Pb<sub>3</sub>CdS<sub>2</sub>Te<sub>2</sub> (#123) by revTPSS (remark: doubtful) → density of states within about 0.2 eV of the Fermi level 0.100 states/eV per atom
CdMg2ZnS3Se (Cm), -1.2% biaxial strain in the (001) plane by GLLB-SC → electron effective mass 0.24 electron masses
Hf4S7Se (R3m) by MACE-MPA-0 (machine-learned potential) → shear modulus (Hill average) 26.59 GPa, Young's modulus (Hill average) 65.72 GPa, elastic constant C11 77.89 GPa, elastic constant C12 22.50 GPa, elastic constant C13 21.33 GPa, elastic constant C33 87.36 GPa
β-manganese pyrovanadate (#12), +3% axial strain in the [100] direction by DFT-r2SCAN → lattice constant a 6.581 Å, lattice constant b 8.645 Å, lattice constant c 4.977 Å, density 3.894 g/cm³, mean distance to the nearest neighbour 1.790 Å, shortest distance from Mn to its first shell of neighbours 2.068 Å; vs experiment: Mn2V2O7 (beta, monoclinic, C2/m): a = 6.713, b = 8.725, c = 4.969 Å (diffraction, on the paper's own axes); unstrained Mn2V2O7 (thortveitite type, C2/m): density 3.8 g/cm³ (X-ray)
LaYNb<sub>2</sub>O<sub>8</sub> (#5) by HSE06@PBE → calculated band gap 5.55 eV
Cd4SSeTe2 (P4/mmm) by SevenNet-l3i5 (machine-learned potential) → bulk modulus 58 GPa
CdIn<sub>2</sub>GeO<sub>6</sub> (#187) by SevenNet-l3i5 (machine-learned potential) → shear modulus (Hill average) 30.62 GPa, Young's modulus (Hill average) 83.64 GPa, elastic constant C11 189.2 GPa, elastic constant C12 142.4 GPa, elastic constant C13 71.40 GPa, elastic constant C33 96.74 GPa
Sc<sub>2</sub>YAlO<sub>6</sub> (#146), using the Sc<sub>2</sub>InAlO<sub>6</sub> cell parameters by PBE0 → calculated band gap 7.03 eV
KNbSe3 (R3m) by DFT-PBE (remark: without LO-TO splitting) → highest zone-center phonon 255 cm⁻¹
Ti<sub>2</sub>ZrMoSi<sub>4</sub> (#6), +3.6% strain along the [100] axis, no transverse cell relaxation by DFT (LDA) → density of states within about 0.2 eV of the Fermi level 0.530 states/eV per atom, energy relative to the unstrained cell 18.64 meV/atom, uniaxial stress, positive in tension 10.69 GPa
Mg<sub>3</sub>Zn<sub>3</sub>SSe<sub>5</sub> (#156), using the Cd<sub>3</sub>Zn<sub>3</sub>SSe<sub>5</sub> cell parameters by DFT-PBEsol → electron effective mass 0.15 electron masses
cubic perovskite calcium stannate (#221) by SCAN → volume 12.9 Å³ per atom; vs experiment: volume 10.97 Å³/atom (diffraction)